Cd4ZnSe5 in Cm / DFT (PBEsol) / direction-averaged hole mass m$_h$ (harmonic mean) 0.174 m0
ordered AlTa$_{0.5}$Nb$_{0.5}$O$_4$ in Cm / DFT (PBE) / direction-averaged hole mass m$_h$ (harmonic mean) 2.946 m0 / alloy formation enthalpy from the C2/m parent compounds AlTaO$_4$ and AlNbO$_4$ 0.287 meV atom⁻¹
RbAuI2Br in P-1 / DFT (PBE) (remark: doubtful: the gap is so narrow that the bands may be inverted) / direction-averaged hole mass m$_h$ (harmonic mean) 0.180 m0
ordered Zn$_{0.5}$Cd$_{0.5}$SnO$_3$ in R3 / DFT (PBE) / direction-averaged hole mass m$_h$ (harmonic mean) 2.736 m0
Ag2 Cl5 Na3 in Immm / DFT (PBE) (remark: doubtful) / direction-averaged hole mass m$_h$ (harmonic mean) 1.206 m0
Hf1 N2 O1 Si1 in Cm / DFT (PBE) (remark: doubtful) / direction-averaged hole mass m$_h$ (harmonic mean) 1.458 m0
ordered Mg$_{0.125}$Cd$_{0.125}$Zn$_{0.75}$O in Cm / PBE+D3 / direction-averaged hole mass m$_h$ (harmonic mean) 0.491 m0
BiTeI in P3m1, sheet, 2 layers / r²SCAN+D3(BJ) / direction-averaged hole mass m$_h$ (harmonic mean) 0.861 m0
ordered Na$_2$Se$_{0.25}$S$_{0.75}$ in Pm$\bar{3}$m / DFT (PBEsol) (remark: doubtful) / direction-averaged hole mass m$_h$ (harmonic mean) 0.877 m0
WSeTe in P-3m1 / r²SCAN+D3(BJ) (remark: doubtful: the gap is so narrow that the bands may be inverted) / direction-averaged hole mass m$_h$ (harmonic mean) 1.060 m0
ordered Sr$_{0.5}$Ca$_{0.5}$PbTi$_2$O$_6$ in I4/mmm / rVV10 (remark: doubtful) / direction-averaged hole mass m$_h$ (harmonic mean) 1.465 m0
ordered AlAs$_{0.5}$Sb$_{0.5}$ in R3m / DFT (PBE) / direction-averaged hole mass m$_h$ (harmonic mean) 0.198 m0
Mg4ZnO5 in Immm / DFT-LDA (remark: doubtful) / direction-averaged hole mass m$_h$ (harmonic mean) 2.093 m0
Cu1 I1 in P3m1, freestanding sheet, 2-layer slab / PBE+D3(BJ) / direction-averaged hole mass m$_h$ (harmonic mean) 0.521 m0
3R-MoS$_2$ in R3m / DFT (PBEsol) / direction-averaged hole mass m$_h$ (harmonic mean) 0.683 m0 [experiment: MoS2 (2H, P63/mmc): hole mass = 0.8 m_e (in the basal plane, 20 K, ARPES)]
Cd1 O3 Sn1 in C2/m / LAK (remark: doubtful) / direction-averaged hole mass m$_h$ (harmonic mean) 1.629 m0
Ge2 Sb1 Sc3 Se4 Te4 in C222 / DFT (PBE) (remark: doubtful: the gap is so narrow that the bands may be inverted) / direction-averaged hole mass m$_h$ (harmonic mean) 0.424 m0
Zn2GaAl3O8 in R-3m / DFT (PBE) (remark: doubtful) / direction-averaged hole mass m$_h$ (harmonic mean) 0.848 m0
ordered Mg$_{0.25}$Zn$_{0.75}$O in Cm / DFT (PBEsol) / direction-averaged hole mass m$_h$ (harmonic mean) 0.666 m0
La2Zr2O7 in Fd-3m / revPBE (remark: doubtful) / direction-averaged hole mass m$_h$ (harmonic mean) 0.819 m0
ordered InTe$_{0.5}$Se$_{0.5}$ in Cm, freestanding sheet, 2-layer slab / r²SCAN+D3(BJ) / direction-averaged hole mass m$_h$ (harmonic mean) 2.846 m0
Mo1 S1 Se1 in C2/m, freestanding sheet, 2-layer slab / PBE+D3(BJ) / direction-averaged hole mass m$_h$ (harmonic mean) 1.203 m0
Y2Sc4InGaN8 in Pm / DFT (PBE) / direction-averaged hole mass m$_h$ (harmonic mean) 0.578 m0
O4 S3 Te1 Zr4 in R3 / DFT (PBE) / direction-averaged hole mass m$_h$ (harmonic mean) 0.842 m0 / Hill shear modulus 45.68 GPa / Hill-averaged Young's modulus 121.4 GPa / highest phonon frequency at q = 0 for the cell used in the calculation 525.9 cm⁻¹ / alloy formation enthalpy from the P213 parent compounds ZrOS and ZrOTe 24.69 meV atom⁻¹ / Poisson's ratio (Voigt–Reuss–Hill average) 0.329
ordered SrHf$_{0.25}$Ti$_{0.25}$Zr$_{0.5}$O$_3$ in P4/m / PBEsol+U (remark: doubtful) / direction-averaged hole mass m$_h$ (harmonic mean) 2.005 m0
ordered Na$_{0.5}$Li$_{0.5}$Ta$_{0.5}$Nb$_{0.5}$O$_3$ in R3 / optB88-vdW / direction-averaged hole mass m$_h$ (harmonic mean) 2.453 m0
As1 Au6 P1 S6 in R3 / DFT-LDA / direction-averaged hole mass m$_h$ (harmonic mean) 0.925 m0
As2 Cs3 I9 in P$\bar{3}$m1 / DFT (PBEsol) (remark: doubtful) / direction-averaged hole mass m$_h$ (harmonic mean) 0.712 m0
SnSiO4 in Pc / LAK (remark: doubtful) / direction-averaged hole mass m$_h$ (harmonic mean) 5.123 m0
Cd2 La1 Na1 P4 Zn2 in Pm / DFT (PBEsol) / direction-averaged hole mass m$_h$ (harmonic mean) 0.273 m0 / alloy formation enthalpy from the P2/m parent compounds NaLaCd$_4$P$_4$ and NaLaZn$_4$P$_4$ 36.54 meV atom⁻¹
Al1 Ga1 In3 N6 Sc1 in Cm / DFT (PBEsol) / direction-averaged hole mass m$_h$ (harmonic mean) 0.397 m0 / alloy formation enthalpy from the Cm parent compounds In$_3$GaAl$_2$N$_6$ and In$_3$GaSc$_2$N$_6$ -0.259 meV atom⁻¹
Ga1 S3 Sb3 Se1 Te2 in Cm / rev-vdW-DF2 (remark: doubtful: the gap is so narrow that the bands may be inverted) / direction-averaged hole mass m$_h$ (harmonic mean) 0.428 m0